DFT results

Al3CuAg2W2 (space group P4mm) by PET-MAD-S 1.6 (machine-learned potential) -> average volume per atom 15.1 Å³ per atom
LaSCl (space group Pnma) by GGA-PBEsol -> average volume per atom 22.9 Å³ per atom; vs experiment: LaSCl (Pbcm): volume 28.01 Å³/atom (diffraction)
ZrRh2Zn (space group Fm-3m) by rev-vdW-DF2 -> average volume per atom 15.4 Å³ per atom
Na3SeO4F (space group P-43m) by r2SCAN meta-GGA -> average volume per atom 13.8 Å³ per atom
indium bismuthide (space group P4/nmm), (001)-plane biaxial strain: +1.6% by rev-vdW-DF2 -> average volume per atom 31.9 Å³ per atom; vs experiment: unstrained InBi (P4/nmm): volume 29.88 Å³/atom (diffraction)
AlAuSr2 (space group R3m) by vdW-DF2 -> average volume per atom 37.1 Å³ per atom
Ag2BaSiSeS3 (space group Cm) by r2SCAN+D3(BJ) -> average volume per atom 23.3 Å³ per atom
ScLuAs2O8 (space group I-4) by HSE06 hybrid DFT -> average volume per atom 10.8 Å³ per atom
Al4PAs3 (space group Pmm2) by HSE06 hybrid DFT -> average volume per atom 22.2 Å³ per atom
Sr2Al3GaS4Se4 (space group Pm) by r2SCAN meta-GGA -> average volume per atom 25.5 Å³ per atom
HfTi5CN5 (space group P3m1) by vdW-DF2 -> average volume per atom 10.6 Å³ per atom
Pd2ScAl2 (space group C2/m) by HSE06 hybrid DFT -> average volume per atom 16.8 Å³ per atom
AuIn4Sb5 (space group Imm2) by BEEF-vdW -> average volume per atom 36.2 Å³ per atom
cubic Laves phase Cr2Ta, (111)-plane biaxial strain: +1.5% by HSE06 hybrid DFT -> average volume per atom 13.7 Å³ per atom; vs experiment: unstrained Cr2Ta (P63/mmc): volume 14.11 Å³/atom (diffraction)
La2Au3Ag (space group Pmm2) by r2SCAN meta-GGA -> average volume per atom 24.5 Å³ per atom
In3SbS2 (space group Immm), under 0.5 GPa pressure by SevenNet-0 (machine-learned potential) (remark: doubtful: it relaxed to a cell whose proportions differ from the given one's by over 8%) -> average volume per atom 25.3 Å³ per atom
Zr3SeTe5 (space group P3m1) by rVV10 -> average volume per atom 30.5 Å³ per atom
GaCuNa2F6 (space group C2/m) by r2SCAN meta-GGA -> average volume per atom 13.8 Å³ per atom
BiNb2Ta3 (space group Cmmm) by r2SCAN meta-GGA -> average volume per atom 19.0 Å³ per atom
Cu2SiSe3 (space group Cc) by OFR2 -> average volume per atom 20.3 Å³ per atom
AlIn5N5As (space group P3m1) by GGA-PBEsol -> average volume per atom 16.2 Å³ per atom
Cu2RhAl3 (space group Cmmm) by HISS+SOC -> average volume per atom 13.1 Å³ per atom
EuGe2-type barium disilicide by HISS -> average volume per atom 25.3 Å³ per atom; vs experiment: volume 25.20 Å³/atom (diffraction)
RuMo2 (space group Cmme) by GGA-PBEsol -> average volume per atom 14.8 Å³ per atom
In4ScLa (space group P6/mmm) by r2SCAN meta-GGA -> average volume per atom 25.6 Å³ per atom
SnHgCuNaSe4 (space group I-4) by HISS -> average volume per atom 27.3 Å³ per atom
PtSi4C4Sn (space group P3m1) by HSE12s+SOC -> average volume per atom 12.5 Å³ per atom
CrWTiC3 (space group P3m1) by GGA-PBEsol -> average volume per atom 9.5 Å³ per atom
Ga3CuP2Se2 (space group P-4m2) by AM05 -> average volume per atom 20.9 Å³ per atom
PtCo3Ru2V2 (space group Fmmm) by HSE06 hybrid DFT -> average volume per atom 12.1 Å³ per atom
Mg3CaSe4 (space group Cm), under 2 GPa pressure by PET-OMat-S (machine-learned potential) -> average volume per atom 25.8 Å³ per atom
W2HgZn3O8 (space group P1), under uniaxial strain of -2.4% in the [001] direction by r2SCAN meta-GGA -> average volume per atom 13.8 Å³ per atom